Calculated properties

formula & symmetry & system & functional & theoretical electronic band gap [eV] & observed \\
\hline
orthorhombic hafnium cobalt germanide Hf$_3$CoGe$_2$ (100) surface & Pnma & d$_{slab}$ = 15.8 Å & optB88-vdW & 0.0 & - \\
MgZn2O3 & P-3m1 & - & r2SCAN & 2.6 & MgZn2O3 (alloy, P63mc): band gap 3.99 eV (film, optical transmission) \\
orthorhombic intermetallic Sc$_2$Mn$_3$Zn$_2$Cd$_2$ & Fmm2 & - & HSE06 & 0.0 & - \\
Ge2O3 & R-3 & sheet, 1 layer & HSE06 & 5.0 & - \\
cubic intermetallic ScAuAgGa & F$\bar{4}$3m & - & TM & 0.0 & - \\
Rb2LiCoCl6 & P-3m1 & (11-20) surface, 6.8 Å film & HSE06 & 3.6 & - \\
monoclinic Ba$_6$O$_5$F (010) surface & C2/m & d$_{slab}$ = 17.4 Å & optB88-vdW & 0.0 & - \\
monoclinic LiSiGeAs$_3$ & Cc & - & HSE06 & 0.5 & - \\